r²SCAN gives Tl2CaF4 (I4/mmm) a volume of 19.3 Å³/atom.

PET-OMat-S (machine-learned potential) gives orthorhombic InGaNAs (Pmn2_1) a volume of 19.4 Å³/atom.

In experiments on SiO2 (P3221) at ambient pressure, the volume is 12.56 Å³/atom (298 K, diffraction). r²SCAN predicts that rhombohedral SiO2 (R32) (at 20 GPa) has a volume of 11.9 Å³/atom.

PET-MAD-S 1.6 (machine-learned potential) predicts that monoclinic HfTaTi2N2 (Pm) has a volume of 13.2 Å³/atom.

Experimentally, unstrained TaN (P6/mmm) has a volume of 11.31 Å³/atom (diffraction). r²SCAN predicts that tetragonal TaN (I4_1md) (+1.6% isotropic strain within the (001) plane) has a volume of 11.1 Å³/atom.

MACE-MPA-0 (machine-learned potential) predicts that tetragonal Pb2ScNbO6 (P4/mmm) has a volume of 13.9 Å³/atom.

r²SCAN gives monoclinic CaMg5Se6 (C2/m) (at 4 GPa) a volume of 20.3 Å³/atom.

PBEsol gives orthorhombic MgZrNi2 (Amm2) a volume of 15.6 Å³/atom.

PBEsol predicts that monoclinic OsRuSe4 (P2_1/c) has a volume of 17.4 Å³/atom.

PET-OMAD-S (machine-learned potential) gives Li2HfIn3 (P4/mmm) a volume of 19.1 Å³/atom.

PBEsol gives tetragonal ordered CsLiS0.5Se0.5 (P4mm) a volume of 26.6 Å³/atom.

HSE06 gives Be4SeTe3 (P-4m2) (at 6 GPa) a volume of 19.3 Å³/atom.

r²SCAN predicts that SrWS4 (I41/a) has a volume of 26.5 Å³/atom.

Experiment gives AuSn2 (Pbca) a volume of 23.88 Å³/atom (diffraction). LDA gives tetragonal AuSn2 (I4/mcm) a volume of 22.7 Å³/atom.

HSE06 gives tetragonal Y2NBi (P4/nmm) a volume of 23.3 Å³/atom.

Measurements on VIr3 (Pm-3m) find a volume of 13.83 Å³/atom (diffraction). PET-OMat-S (machine-learned potential) gives hexagonal VIr3 (P6_3/mmc) a volume of 14.1 Å³/atom.

PBEsol gives rhombohedral ordered AlAs0.4Sb0.6 (R-3m) a volume of 21.0 Å³/atom.

optPBE-vdW predicts that orthorhombic BaPdBi2 (Cmcm) has a volume of 32.0 Å³/atom.

r²SCAN gives Sr2Al2Si2PN5 (P1) a volume of 13.8 Å³/atom.

TM gives Cd2SSe (I41/amd) a volume of 21.3 Å³/atom.

r²SCAN+SOC gives hexagonal BaAgSn (P6_3/mmc) a volume of 32.9 Å³/atom.

LDA gives cubic NbRhGe (F-43m) (ε_[110] = +1.5%, uniaxial) a volume of 16.9 Å³/atom.

r²SCAN predicts that cubic HfIrSn (F-43m) has a volume of 21.2 Å³/atom.

PET-MAD-S 1.6 (machine-learned potential) gives cubic PdTl2F6 (Fm-3m) a volume of 17.5 Å³/atom.

HSE06 gives cubic ordered Zr0.25Ti0.75AgIn (P-43m) a volume of 21.2 Å³/atom.

r²SCAN+rVV10 gives monoclinic Sr2P2O2S3 (C2/m) a volume of 19.2 Å³/atom.

HSE06 gives monoclinic Cu2HgIn2Se5 (Cm) a volume of 25.7 Å³/atom.

r²SCAN+rVV10+SOC gives tetragonal Y2Si (I4/mcm) a volume of 25.5 Å³/atom.

PET-MAD-S 1.6 (machine-learned potential) gives Ca2Ge2Te3Se (Pm) a volume of 29.0 Å³/atom.

OFR2 predicts that cubic K2NaIrH6 (Fm-3m) (-1.6% isotropic strain within the (110) plane) has a volume of 12.3 Å³/atom.

HSE06 gives pyrite-type ZnO2 (+3% isotropic strain within the (001) plane) a volume of 10.0 Å³/atom.

r²SCAN+SOC predicts that rhombohedral YSc2AlN4 (R-3m) has a volume of 11.4 Å³/atom.